Calculated properties

Task: estimate the BLYP result for ytterbium silver germanide (YbAgGe) (space group P-62m).
Answer: total magnetic moment per atom 0.00 μ_B/atom

Q: What does HSE06 with spin-orbit coupling give for alpha-copper(I) azide (on the r2SCAN structure)?
A: The theoretical VBM–CBM gap is 2.35 eV.
In the lab, CuN3 (I41/a) shows a band gap of 4.17 eV.

Q: What does LDA give for KEuGeS4 (space group P21)?
A: The cell volume per atom is 23.3 A^3/atom.
When it is measured, the volume is 25.33 Å³/atom (167 K, diffraction).

Q: What does HSE06 give for alpha-cobalt iodide (space group P-3m1) (on the r2SCAN+U+rVV10 structure)?
A: The theoretical VBM–CBM gap is 2.69 eV.

Q: What does BEEF-vdW give for tetragonal barium tungstate?
A: The shear modulus (isotropic average) is 23.6 GPa, the Young's modulus (isotropic average) is 61.4 GPa, the Poisson coefficient ν in the isotropic approximation is 0.300, the second-order elastic constant C11 is 85.0 GPa, the second-order elastic constant C12 is 42.4 GPa and the second-order elastic constant C13 is 34.2 GPa.

Q: What does r2SCAN+D3 give for orthorhombic GeS2 (space group Fdd2)?
A: The heat of formation is -0.39 eV per atom.
Experimentally, GeS2 (phase not stated) has a formation enthalpy of -125.4 kJ/mol (298 K).

Q: What does r2SCAN+D3 give for CsCl-type cesium bromide (space group Pm-3m)?
A: The shear modulus (isotropic average) is 10.3 GPa, the Young's modulus (isotropic average) is 25.6 GPa, the Poisson coefficient ν in the isotropic approximation is 0.245, the second-order elastic constant C11 is 32.1 GPa, the second-order elastic constant C12 is 9.1 GPa and the second-order elastic constant C13 is 9.1 GPa.
Measurements on CsBr (Pm-3m) find a shear modulus of 8.81 GPa (CsCl structure, 300 K, Hill average of single-crystal constants, ultrasonic pulse), a Young's modulus of 22 GPa, a Poisson's ratio of 0.27 (isotropic value compiled from measured elastic data), a C11 of 30.7 GPa (CsCl type, single crystal, 298 K) and a C12 of 10.3 GPa (at 4.2 K, on a single crystal).

Task: estimate the optB86b-vdW result for RbSc(SeO3)2 (space group P63mc).
Answer: heat of formation -1.86 eV per atom

Q: What does PET-OMATPES (a learned potential that was trained on r2SCAN), at its own relaxed structure and not DFT's give for fluorite-type mercury(II) fluoride?
A: The heat of formation is -1.60 eV per atom.
In the lab, it shows a formation enthalpy of -422.6 kJ/mol (cubic, 298 K).

Q: What does r2SCAN+D3 give for wurtzite AlN (space group P63mc)?
A: The clamped-ion dielectric permittivity ε(∞) is 4.19.
Experiment gives AlN (P63mc) an electronic permittivity of 4.6.

Task: estimate the HSEsol result for sodium sulphite (space group P-3).
Answer: a-axis length 5.421 angstrom and cell parameter along the c axis 6.047 angstrom
Experiment gives it a = 5.451, c = 6.152 Å (hexagonal).

Task: estimate the PBEsol result for Li2EuGeS4 (space group I-42m).
Answer: cell parameter along the c axis 7.460 angstrom
Experiment gives it a = 6.545, c = 7.696 Å.

Q: What does LAK give for BaHgS2 (space group Pmc21)?
A: The cell volume per atom is 29.7 A^3/atom.
Experimentally, it has a volume of 27.86 Å³/atom (296 K, diffraction).

Task: estimate the r2SCAN result for cesium mercury selenide (Cs2HgSe2) (space group Pbam).
Answer: cell volume per atom 42.0 A^3/atom
In experiments on it, the volume is 39.83 Å³/atom (100 K, diffraction).

Task: estimate the LDA result for scacchite (manganese chloride) (space group R-3m).
Answer: heat of formation -1.02 eV per atom
Experiment gives MnCl2 (R-3m) a formation enthalpy of -481.3 kJ/mol (hexagonal).

Task: estimate the optB86b-vdW result for cubic barium tin oxide (space group Pm-3m).
Answer: heat of formation -2.41 eV per atom

Task: estimate the r2SCAN+rVV10 result for cesium holmium zinc telluride (CsHoZnTe3) (space group Cmcm).
Answer: a-axis length 4.364 angstrom, lattice parameter b 16.744 angstrom and cell parameter along the c axis 11.568 angstrom
Experiment gives it a = 4.376, b = 16.721, c = 11.582 Å (153 K, X-ray diffraction, on the paper's own axes).

Q: What does BLYP give for rutile (titania)?
A: The second-order elastic constant C33 is 457 GPa, the second-order elastic constant C44 is 113 GPa and the second-order elastic constant C66 is 201 GPa.
In the lab, it shows a C33 of 483.95 GPa (rutile, single crystal, 298 K), a C44 of 125 GPa (rutile, single crystal, 293 K) and a C66 of 194.77 GPa (rutile, single crystal, 298 K).

Q: What does r2SCAN+D3 give for PbSiO3 (space group P2/c)?
A: The heat of formation is -2.39 eV per atom.
Experimentally, PbSiO3 (P2/c) has a formation enthalpy of -274.97 kcal/mol (298 K, crystalline).

Q: What does MACE-MPA-0 (a learned potential that was trained on PBE), at its own relaxed structure and not DFT's give for PbCl2-type thorium(IV) sulfide (space group Pnma)?
A: The cell volume per atom is 22.4 A^3/atom.
Experimentally, it has a volume of 22.29 Å³/atom (diffraction).

Q: What does OFR2 give for wurtzite copper(I) hydride?
A: The heat of formation is 0.10 eV per atom.
Measurements on CuH (P63mc) find a formation enthalpy of 5.1 kcal/mol (298 K).

Q: What does optB86b-vdW give for wurtzite silver(I) iodide?
A: The theoretical VBM–CBM gap is 1.25 eV.
In experiments on it, the band gap is 2.8 eV.

Q: What does revTPSS give for CrB-type PrNi?
A: The cell volume per atom is 21.5 A^3/atom.
In experiments on PrNi (Cmcm), the volume is 22.06 Å³/atom (diffraction).

Task: estimate the PBE result for alane (space group R-3c).
Answer: a-axis length 4.490 angstrom and cell parameter along the c axis 11.843 angstrom
When it is measured, a = 4.449, c = 11.804 Å (α).